DFT results

SOGGA predicts that α-NiMoO4 (biaxially strained by +2.4% in the (001) plane) has a largest single-site spin moment (m_max) of 1.544 μ_B. As measured, unstrained NiMoO4 (C2/m) has an ordered moment of 1.62 μB (for Ni, 1.5 K, neutron powder diffraction).